Within hybrid DFT (HSE06), Mg3B2N4 in P2/c is found to have a formation energy per atom of -0.93 eV/atom. Within r2SCAN+rVV10, bismuth sulfide in P21/c is found to have a formation energy per atom of -0.35 eV/atom. Experimentally, Bi2S3 (Pnma) has a formation enthalpy of -143.1 kJ/mol, or -0.2966 eV/atom (298 K, tabulated standard enthalpy of formation). Ba3GeNb32O56 in P1 was studied in DFT (r2SCAN), where its formation energy per atom equals -2.71 eV/atom. CaCdMn11Al7Si11O48As in P1 was studied in r2SCAN+U, where its formation energy per atom equals -2.81 eV/atom. Within DFT (r2SCAN), alpha-terbium(III) sulfide is found to have a formation energy per atom of -2.41 eV/atom. Within DFT (r2SCAN), Tl2Hf7N6 in R-3m is found to have a formation energy per atom of -1.48 eV/atom. Within DFT (r2SCAN), ZrSiN in P4/nmm is found to have a formation energy per atom of -1.01 eV/atom. Within r2SCAN+rVV10, Zr3Rh4Te4 in P-43m is found to have a formation energy per atom of -0.94 eV/atom. Cu2Fe3S10 in P1 was studied in DFT (r2SCAN), where its formation energy per atom equals -0.34 eV/atom. GaAuO2 in R-3m was studied in DFT (r2SCAN), where its formation energy per atom equals -1.32 eV/atom. Sc2Zr6Ga3C4Cl in P-6m2 was studied in DFT (r2SCAN), where its formation energy per atom equals -0.97 eV/atom. Within DFT (r2SCAN), KPbBiTeO6 in R-3 is found to have a formation energy per atom of -1.36 eV/atom. AuThN in P4/nmm was studied in DFT (r2SCAN), where its formation energy per atom equals -1.43 eV/atom. Within r2SCAN+rVV10, sodium hydrosulfide in P4/nmm is found to have a formation energy per atom of -0.79 eV/atom. When NaSH (R-3m) is measured, the formation enthalpy is -56.5 kcal/mol (298 K). Within DFT (r2SCAN), La17ScZn18Si18 in P-6m2 is found to have a formation energy per atom of -0.70 eV/atom. Within DFT (r2SCAN), Sn4Zr3HfO12 in P1 is found to have a formation energy per atom of -2.77 eV/atom. Mo6Ti18N23 in Pmmm was studied in DFT (r2SCAN), where its formation energy per atom equals -1.57 eV/atom. W2InCuO8 in C2/c was studied in HSEsol, where its formation energy per atom equals -1.87 eV/atom. V3InMg4P16O48 in P-1 was studied in r2SCAN+U, where its formation energy per atom equals -2.52 eV/atom. Within DFT (r2SCAN), Pd3Ni3Hf2 in P3m1 is found to have a formation energy per atom of -0.64 eV/atom. Ge3Mo2O12 in P2/m was studied in r2SCAN+rVV10, where its formation energy per atom equals -1.90 eV/atom. Sc6MnCo2O12 in I41/amd was studied in r2SCAN+U+rVV10, where its formation energy per atom equals -3.21 eV/atom. Within r2SCAN+rVV10, Zr4Y2C5F2 in R-3m is found to have a formation energy per atom of -1.64 eV/atom. PdSi9 in R-3m (no spin) was studied in DFT (r2SCAN), where its formation energy per atom equals -0.06 eV/atom.